Simulation summary

compound; space group; system; method; remark; result; observed
SrAu₂; No. 227; -; r2SCAN; -; volume 23.1 Å^3/atom; SrAu2 (Imma): volume = 24.15 Å³/atom (diffraction)
ordered Cs₁.₅Rb₀.₅Se; No. 115; -; PBEsol+D3(BJ); -; volume 43.6 Å^3/atom; -
Sc2N; P63mc; -; HSE06; -; N(E) within ~0.2 eV of E_F 0.521 states/eV per atom; -
Fr₂NaGaCl₅F; No. 107; -; PBEsol; without LO-TO splitting; highest phonon wavenumber at q = 0 (without LO–TO splitting) 440 1/cm; -
InAlPAs; No. 160; under biaxial strain of -1% in the (0001) plane; PBEsol; -; volume 23.8 Å^3/atom; -
CaMoO₄; No. 63; in the SrMoO₄ lattice; MN12-SX; -; calculated E_g (direct) 5.643 eV; unstrained CaMoO4 (I41/a): band gap = 4.76 eV (single crystal, optical absorption edge)
Mn₂FeGa; No. 216; -3% equibiaxial strain in (001), other strain components zero; LDA; doubtful; "N(E) within ~0.2 eV of E_F 1.152 states/eV per atom; average v_F 1.242 10⁵ m/s; spin polarisation of the electronic states near the Fermi level 80.58 %; largest single-site spin moment (m_max) 2.305 μ_B"; -
CaNi₃; No. 166; -; SevenNet-0 (machine-learned potential); without LO-TO splitting; highest phonon wavenumber at q = 0 (without LO–TO splitting) 252 1/cm; -
Sr₂RhGaN; No. 123; -; r2SCAN+SOC; -; N(E) within ~0.2 eV of E_F 0.592 states/eV per atom; -
BaY₂S₂Se₂; No. 66; -; LAK; -; calculated band-gap energy 2.52 eV; -
CaLaRu₂Sn₂; No. 99; under biaxial strain of +4.5% in the (001) plane; HSE06; without LO-TO splitting; highest phonon wavenumber at q = 0 (without LO–TO splitting) 201 1/cm; -
Ti₆AuPd; No. 200; -; PET-OMAD-S (machine-learned potential); -; "arithmetic mean of the Voigt and Reuss shear moduli 64.73 GPa; Hill-averaged Young's modulus 167.2 GPa; C11 224.6 GPa; C12 88.65 GPa; C44 62.64 GPa; isotropic Poisson ratio (VRH) 0.292"; -
Rb₂PdH₆; No. 225; uniaxial strain ∥ [110]: +0.8%; PBEsol; without LO-TO splitting; highest phonon wavenumber at q = 0 (without LO–TO splitting) 1950 1/cm; -
Y₂RhCdAl₄; No. 38; -; r2SCAN; -; "crystallographic density D_x 5.321 g/cm3; mean nearest-neighbour distance 2.682 Å; cell length a 6.902 Å; b 4.386 Å; unit-cell edge length c 10.33 Å; Cd-site bond length averaged over the 9 nearest neighbours 2.838 Å"; -
ordered ZnS₀.₂Se₀.₈; No. 119; -; Stillinger-Weber (force field); -; "C44 35.41 GPa; isotropic Poisson ratio (VRH) 0.313; longitudinal wave speed c_L in a polycrystal 4.671 km/s; transverse sound velocity v_t of the polycrystalline aggregate 2.435 km/s; θ_D from elastic constants 288.5 K"; -
AgHgInS₃; No. 8; -; HISS+SOC; -; calculated E_g (direct) 1.353 eV; -
Mg₂Cd₂SSe₃; No. 156; -; PET-MAD-S 1.6+D3(BJ) (machine-learned potential); -; "C44 15.08 GPa; isotropic Poisson ratio (VRH) 0.356; longitudinal wave speed c_L in a polycrystal 4.176 km/s; transverse sound velocity v_t of the polycrystalline aggregate 1.975 km/s; θ_D from elastic constants 222.7 K"; -
Rb₂SeBr₄I₂; No. 12; -; optB88-vdW; doubtful; hole eff. mass (directional harmonic avg.) 1.196 m₀; -
rock salt PbSe; -; under biaxial strain of +1.2% in the (110) plane; r2SCAN; -; volume 29.9 Å^3/atom; unstrained PbSe (Fm-3m): volume = 28.45 Å³/atom (120 K, diffraction)
K₂Na₂TiTe₄; No. 21; under biaxial strain of -2% in the (100) plane; HSE06; -; "longest Na bond length in the first coordination shell 3.024 Å; ε_zz (z normal to the (100) plane) 1.009 %"; -
Sc2Si3Ge; R-3m; on the lattice of Sc2Al3Ge; PBEsol; -; calculated band-gap energy 0.00 eV; -
In4BiSb3; P-43m; +1.6% uniaxial strain along [001]; LAK; -; calculated band-gap energy 0.00 eV; -
Cd₃Sn₃S₄Se₂; No. 156; -; r2SCAN; without LO-TO splitting; highest phonon wavenumber at q = 0 (without LO–TO splitting) 249 1/cm; -
anatase (TiO₂); -; uniaxial strain ∥ [100]: +1.5%; PBEsol+U; -; "energy relative to the unstrained structure 2.114 meV per atom; axial stress under uniaxial loading (tensile positive) 4.115 GPa"; -
MgZn₂SeTe₂; No. 156; -; r2SCAN; -; hole eff. mass (directional harmonic avg.) 0.321 m₀; -
ZnCd₂C₃N₆; No. 12; under biaxial strain of +2% in the (010) plane; r2SCAN; -; volume 12.5 Å^3/atom; -
ordered FeSn₀.₅Si₀.₅; No. 71; -; r2SCAN; -; volume 12.5 Å^3/atom; -
NbAu₃; No. 129; -; MACE-MPA-0 (machine-learned potential); -; volume 18.2 Å^3/atom; -
NaBaSF; No. 129; -; r2SCAN; -; static k value 10.8; -
CuAuCdGeS₃Te; No. 1; at a pressure of 2 GPa; HSE06; doubtful: two programs disagree under PBEsol; calculated E_g (direct) 0.998 eV; -
HfZr₂O; No. 65; -; MACE-MPA-0 (machine-learned potential); -; volume 17.1 Å^3/atom; -
Cd4SSeTe2; R3m; -1% biaxial strain in the (0001) plane; PBEsol; -; wavenumber of the lowest-lying optical phonon at the Brillouin zone centre (negative if imaginary) 22.86 1/cm; -